## hcp cadmium
r2SCAN+D3(BJ) results
mean Fermi speed: 14.50 10⁵ m/s

## alpha-Zr2N2S, (0001) plane strained biaxially by +2%
DFT-LDA results
CBM effective mass: 0.45 m₀

## scheelite-type HfSiO4 (I41/a)
BLYP results
calculated bandgap energy: 4.66 eV
experiment: HfSiO4 (amorphous): band gap 6.0 eV

## antifluorite beryllium carbide, at p = 15 GPa
r²SCAN results
V/N: 6.3 Å3/atom
experiment: Be2C (Fm-3m) at ambient pressure: volume 6.77 Å³/atom (diffraction)

## rhombohedral sodium bismuth sulfide (R-3m)
PET-OMAD-S (machine-learned potential) results
elastic stiffness coefficient c44: 26.93 GPa
Poisson's ratio (Voigt–Reuss–Hill average): 0.244
longitudinal acoustic velocity (polycrystalline average): 3.820 km s⁻¹
shear sound speed (polycrystalline): 2.224 km s⁻¹
Debye temperature from elastic constants: 256.5 K

## tetragonal germanium dioxide, (001) plane strained biaxially by -1.5%
GGA-PBE results
ΔE vs. the undeformed cell: 4.977 meV per atom
avg. in-plane stress (+ = tension): -5.100 GPa

## lonsdaleite silicon, under +0.75% shear between [1-100] and [11-20]
GGA-PBEsol results
remark: without LO-TO splitting
top zone-centre optical mode: 505 cm⁻¹
experiment: unstrained Si (4-layer polytype, P63/mmc): highest zone-centre phonon 516 cm⁻¹ (powder, Raman at room temperature)

## TaWC2 (P-6m2)
r²SCAN results
DOS near EF (about ±0.2 eV): 0.406 states/eV per atom

## InBNAs (R3m), on the lattice of InBNP
GGA-PBEsol results
nearest-neighbor distance averaged over all atoms: 1.801 angstrom
avg. NN distance at the As site (3 neighbors): 2.077 angstrom

## cubic CdIn (Fd-3m)
optB88-vdW results
DOS near EF (about ±0.2 eV): 0.459 states/eV per atom
mean Fermi speed: 11.13 10⁵ m/s

## L12 MgAg3 (Pm-3m), (001) plane strained biaxially by -0.8%
GGA-PBE results
V/N: 17.9 Å3/atom
experiment: unstrained MgAg3 (Pm-3m): volume 17.34 Å³/atom (diffraction)

## AlB2N2P (I-4m2), -2.4% biaxial strain in the (001) plane
HSE06@PBE results
calculated bandgap energy: 1.83 eV

## wurtzite zinc sulfide, uniaxial strain ε = -3% along [0001]
GGA-PBEsol results
mh* (harmonic average over directions): 0.379 m₀
ΔE vs. the undeformed cell: 7.089 meV per atom
uniaxial stress (tension positive): -3.810 GPa
experiment: unstrained ZnS (P63mc): hole mass 1.4 m_e (along c, top)

## 2H-SnS2 (P-3m1), at 1.5 GPa
PBEsol+D3(BJ) results
V/N: 20.4 Å3/atom

## cubic W3Ag (Pm-3m)
DFT-LDA results
calculated bandgap energy: 0.00 eV

## cristobalite-type boron phosphate
PW91 results
remark: doubtful
mh* (harmonic average over directions): 3.753 m₀

## cubic barium fluoride, uniaxial strain ε = +2.4% along [001]
WC results
ΔE vs. the undeformed cell: 2.345 meV per atom
uniaxial stress (tension positive): 1.609 GPa

## cubic TaW7 (Im-3m)
rVV10 results
DOS near EF (about ±0.2 eV): 0.420 states/eV per atom

## trigonal Ti2AgAl (P3m1)
r²SCAN results
bulk resistivity × MFP, c direction: 161.3 10⁻¹⁶ Ω m²

## face-centered cubic palladium, at p = 8 GPa
GFN1-xTB (tight binding) results
V/N: 15.1 Å3/atom
experiment: Pd (Fm-3m) at ambient pressure: volume 14.75 Å³/atom (diffraction)

## cubic indium arsenide (F-43m)
PET-OMAD-S (machine-learned potential) results
Hill-averaged shear modulus GH: 26.31 GPa
VRH Young's modulus: 67.93 GPa
elastic stiffness coefficient c11: 76.65 GPa
elastic stiffness coefficient c12: 42.99 GPa
elastic stiffness coefficient c44: 35.49 GPa
Poisson's ratio (Voigt–Reuss–Hill average): 0.291
experiment: shear modulus 29.5 GPa (isotropic average of measured elastic constants), Young's modulus 76 GPa (polycrystal), C11 83.3 GPa, C12 45.3 GPa (cubic, 298 K), C44 39.5 GPa (zincblende), Poisson's ratio 0.3

## cubic WRu2In (Fm-3m), with the lattice vectors of WRu2Al
PET-MAD-S 1.6 (machine-learned potential) results
longitudinal acoustic velocity (polycrystalline average): 5.596 km s⁻¹
shear sound speed (polycrystalline): 2.386 km s⁻¹
Debye temperature from elastic constants: 331.5 K

## sylvite (potassium chloride)
GGA-PBE results
V/N: 32.4 Å3/atom
experiment: volume 31.08 Å³/atom (298 K, diffraction)

## rock-salt TiC (Fm-3m), +3.38% shear strain between [110] and [001]
r²SCAN results
remark: without LO-TO splitting
top zone-centre optical mode: 525 cm⁻¹

## tetragonal SrPb (P4/mmm)
LDA (VWN) results
remark: doubtful: it includes the strain energy of another functional's geometry
alloy formation energy referenced to the Fm-3m phases of strontium and lead: -627.3 meV per atom

## CuAu-ordered GaAlN2, (001) plane strained biaxially by +1.6%
DFT-LDA results
calculated lowest direct bandgap: 2.967 eV

## hexagonal TiTaCo6 (P-6m2)
r²SCAN results
DOS near EF (about ±0.2 eV): 0.835 states/eV per atom
Hill-averaged shear modulus GH: 126.7 GPa
VRH Young's modulus: 325.8 GPa
elastic stiffness coefficient c11: 425.4 GPa
elastic stiffness coefficient c12: 181.6 GPa
elastic stiffness coefficient c13: 146.5 GPa

## cubic carbon (Fd-3m)
GGA-PBE results
calculated bandgap energy: 4.26 eV
experiment: band gap 5.6 eV (diamond, 0 K)

## BaMg2Sb2 (P-3m1)
GGA-PBEsol results
V/N: 31.6 Å3/atom
experiment: volume 31.92 Å³/atom (diffraction)

## TiNbC (P3m1)
GGA-PBE results
DOS near EF (about ±0.2 eV): 0.999 states/eV per atom
mean Fermi speed: 2.547 10⁵ m/s

## tetragonal YGaN2 (P-4m2), at p = 5 GPa
r²SCAN results
V/N: 14.2 Å3/atom

## hexagonal LaAlSi (P-6m2)
PW91 results
mean Fermi speed: 4.112 10⁵ m/s